Mg3ZnSe4 [R-3m] / BEEF-vdW / volume: 20.8 Å³ per atom
AuPtY₂ [Fm-3m, no. 225] / LAK / volume: 23.0 Å³ per atom
xenon difluoride (XeF₂) [I4/mmm, no. 139], at 2 gigapascals / rVV10 / volume: 18.8 Å³ per atom
PbGe [Imm2, no. 44] / DFT (PBEsol) / volume: 31.2 Å³ per atom
CdZnS2 [P-4m2], -0.8% uniaxial strain along [001] / PET-OMat-S (machine-learned potential) / volume: 23.0 Å³ per atom
ZnCuYMg [F-43m, no. 216] / HSE06 hybrid DFT / volume: 19.3 Å³ per atom
MoNbN₂ [Pmc2₁, no. 26] / r2SCAN+D3(BJ)+SOC / volume: 10.3 Å³ per atom
PdPt [I4₁/amd, no. 141] / r2SCAN meta-GGA / volume: 15.1 Å³ per atom
TiZrSb [I4/mmm] / HSEsol / volume: 20.2 Å³ per atom
Cs2SrSn2Se4 [C2/m] / PET-MAD-S 1.6 (machine-learned potential) / volume: 35.5 Å³ per atom
Al₅GaP₅Sb [P3m1, no. 156] / mBEEF / volume: 21.7 Å³ per atom
TaLu₂YO₇ [Cmcm, no. 63] / GAM / volume: 13.3 Å³ per atom
Ga₃RhIr₂Mg₃ [P-62m, no. 189] / DFT (PBEsol) / volume: 15.3 Å³ per atom
LaMo2Ga2C [P4/mmm] / r2SCAN+SOC / volume: 17.3 Å³ per atom
α-germanium monoselenide, uniaxial strain ε = +1% along [010] / DFT-LDA / volume: 21.8 Å³ per atom; vs measured: unstrained GeSe (Pnma): volume = 22.91 Å³/atom (diffraction)
HgScAu2Si2 [P-6m2], +3% biaxial strain in the (0001) plane / r2SCAN meta-GGA / volume: 19.0 Å³ per atom
epsilon1-copper germanide / MACE-MPA-0 (machine-learned potential) / volume: 12.9 Å³ per atom
CuSc₂La [P4mm, no. 99] / SevenNet-l3i5 (machine-learned potential) / volume: 24.5 Å³ per atom
PtSiO₃ [C2/m, no. 12] / r2SCAN+rVV10 / volume: 11.9 Å³ per atom
Pb₂NaKBr₆ [R3, no. 146] / r2SCAN+rVV10 / volume: 35.1 Å³ per atom
HgCd₃STe₃ [R3m, no. 160] / DFT-LDA / volume: 31.2 Å³ per atom
Mg3PtZn3Ge2 [P-62m] / r2SCAN-L / volume: 17.3 Å³ per atom
W2OF8 [C2/m], +2.4% biaxial strain in the (001) plane / DFT-LDA / volume: 14.3 Å³ per atom
In3SbTe2 [Immm] / vdW-DF2 / volume: 34.6 Å³ per atom
Cr₄NbHf [F-43m, no. 216], under biaxial strain of +3% in the (110) plane / HSE06 hybrid DFT / volume: 14.3 Å³ per atom
BaCsN₃O₆ [R3, no. 146] / DFT (PBEsol) / volume: 18.8 Å³ per atom
Al₆CuRu [Fm-3m, no. 225] / DFT (PBEsol) / volume: 14.3 Å³ per atom
AlCd₂AgTe₄ [I-42m, no. 121], under biaxial strain of +3% in the (001) plane / r2SCAN+D3(BJ)-ATM / volume: 33.0 Å³ per atom
ordered CdS₀.₂Se₀.₈ [R3m, no. 160] / PET-OMat-S (machine-learned potential) / volume: 29.1 Å³ per atom
Cd5SeTe4 [R3m] / HISS / volume: 33.5 Å³ per atom
NiZn8 [I4/mmm] / HSE03 / volume: 14.0 Å³ per atom
InAu₂Pt [P4/mmm, no. 123] / r2SCAN meta-GGA / volume: 17.5 Å³ per atom